Calculated properties

Crystal & Space group & System & Functional & Remark & Result & lab value \\
\hline
scheelite-type barium molybdate & - & - & PBE+U & - & c$_{33}$ 76.8 GPa; c$_{44}$ 24.9 GPa; c$_{66}$ 28.2 GPa & - \\
CdO (cadmium oxide) & Fm$\bar{3}$m, #225 & - & B3LYP & - & theoretical energy gap 1.2 eV & band gap = 0.84 eV (100 K, thermoreflectance) \\
α-silver orthovanadate & - & - & B3LYP & - & formation energy -1.3 eV/atom & - \\
rutile ruthenium dioxide & - & - & HSE06 & without LO-TO splitting & highest phonon wavenumber at q = 0 (without LO–TO splitting) 792 cm-1 & highest zone-centre phonon = 716 cm⁻¹ (rutile, single crystal, B2g, highest of Raman-active modes only, Raman scattering) \\
NaMnF3 & Pnma & - & r²SCAN+rVV10 & - & cohesive energy 4.41 eV/atom & - \\
rock-salt vanadium nitride & - & - & AM05 & - & a-axis length 4.067 Å & a = 4.139 Å (powder) \\
manganese aluminate spinel & - & - & r2SCAN & - & a-axis length 8.192 Å & a = 8.241 Å (spinel) \\
Be$_{2}$BO$_{4}$H & Pbca, #61 & - & revPBE & of the electrons alone, at long wavelengths & real part of the refractive index 1.60; birefringence Δn 0.0819 & refractive index = 1.591 (hambergite, at 589 nm, single tabulated index), size of the birefringence = 0.072 (hambergite, single crystal, at 589 nm) \\
Cd$_{3}$Cs$_{2}$Te$_{4}$ & Ibam, #72 & on the r2SCAN+rVV10 structure & HISS & - & theoretical minimum direct energy gap 2.79 eV & band gap = 2.45 eV (single crystal, direct, undoped) \\
ferberite (FeWO4) & P2/c & - & optB88-vdW & - & a-axis length 4.683 Å; lattice parameter b 5.708 Å; unit-cell edge length c 4.971 Å; angle between the a and c axes 89.32 deg & a = 4.742, b = 5.716, c = 4.971 Å (single crystal, 300 K, single-crystal XRD, on the paper's own axes) \\
Sn$_{3}$Sc$_{5}$ & P6$_{3}$/mcm, #193 & - & HSE06 & - & total magnetic moment per atom 0.0 Bohr magnetons per atom & - \\
rock-salt SnTe & Fm-3m & - & r²SCAN0 & - & c$_{33}$ 133 GPa; c$_{44}$ 19.6 GPa; c$_{66}$ 19.6 GPa & C44 = 11.72 GPa (298 K) \\
L12 Pt$_{3}$Lu & - & - & HSEsol & - & atomic volume 16 Å³/atom & volume = 16.33 Å³/atom (diffraction) \\
SrAuSi3 & I4mm & - & revTPSS & - & formation energy -0.4 eV/atom & - \\
Mo$_{3}$Sb$_{7}$ (molybdenum antimonide) & Im$\bar{3}$m, #229 & - & revPBE+D3 & - & atomic volume 21 Å³/atom & - \\
K$_{4}$Si$_{23}$ clathrate & - & - & r²SCAN+D4 & - & longitudinal elastic wave velocity 8.15 km/s; transverse sound velocity 4.96 km/s; Debye temperature θ$_{D}$ 601 K & Debye temperature = 577 K (type-I clathrate) \\
tetragonal potassium azide & - & - & PBE0 & of the electrons alone, at long wavelengths & real part of the refractive index 1.55; birefringence Δn 0.217 & size of the birefringence = 0.14 (at 589 nm, approximate value) \\
pyrophanite (manganese titanate) & - & - & vdW-DF3-opt2 & - & formation energy -2.6 eV/atom & formation enthalpy = -1355.6 kJ/mol, or -2.81 eV/atom (298 K) \\
chalcopyrite ZnGeAs2 & I-42d & - & PBE & - & atomic volume 23 Å³/atom & volume = 22.40 Å³/atom (diffraction) \\
Cr$_{5}$B$_{3}$ & I4/mcm, #140 & - & vdW-DF-cx & - & a-axis length 5.400 Å; unit-cell edge length c 9.879 Å & a = 5.46 Å (Cr5B3 type) \\
crednerite (MnCuO$_{2}$) & - & - & PBEsol & in its own antiferromagnetic order & total magnetic moment per atom 0.0 Bohr magnetons per atom & - \\
scheelite-type strontium molybdate & I4$_{1}$/a, #88 & - & RPBE & - & highest phonon frequency as q → 0 including the nonanalytic term 871 cm-1 & - \\
AlB2-type VB2 & P6/mmm & - & r²SCANh & - & isotropic shear modulus 269 GPa; effective isotropic Young modulus Y 625 GPa; polycrystalline Poisson's ratio ν 0.162; c$_{11}$ 747 GPa; c$_{12}$ 129 GPa; c$_{13}$ 124 GPa & Young's modulus = 510 GPa \\
scacchite (MnCl2) & R-3m & - & HSE06+D3 & D3 may have made this false & spin magnetic moment μ$_{S}$ on the manganese atom 4.48 μ_B & - \\
AgAlTe2 & I-42d & - & HSEsol & - & theoretical energy gap 2.1 eV & band gap = 2.27 eV (300 K, room-temperature measurement quoted from Tell et al.) \\
NaLuS$_{2}$ (sodium lutetium sulfide) & R$\bar{3}$m, #166 & - & r2SCAN & - & atomic volume 22 Å³/atom & volume = 21.69 Å³/atom (300 K, diffraction) \\
VAgCs$_{2}$S$_{4}$ & Fddd, #70 & - & BLYP & - & atomic volume 36 Å³/atom & volume = 30.87 Å³/atom (diffraction) \\
TiAg$_{2}$Cs$_{2}$S$_{4}$ & P4$_{2}$/mcm, #132 & - & vdW-DF2 & - & a-axis length 6.287 Å; unit-cell edge length c 13.995 Å & a = 6.024, c = 13.566 Å (153 K, X-ray diffraction) \\
HgBaSe$_{2}$ & Pmc2$_{1}$, #26 & - & optB86b-vdW & - & formation energy -1.2 eV/atom & - \\
L12 trinickel aluminide & - & - & r2SCAN & - & B$_{0}$ 202 GPa & bulk modulus = 179 GPa (from single-crystal elastic moduli) \\
delta′-Al$_{3}$Li & Pm$\bar{3}$m, #221 & - & BLYP & - & c$_{33}$ 112 GPa; c$_{44}$ 25.7 GPa; c$_{66}$ 25.7 GPa & - \\
B1 lithium chloride & - & - & HSEsol & - & a-axis length 5.052 Å & a = 5.13 Å (rock-salt (B1), 298 K) \\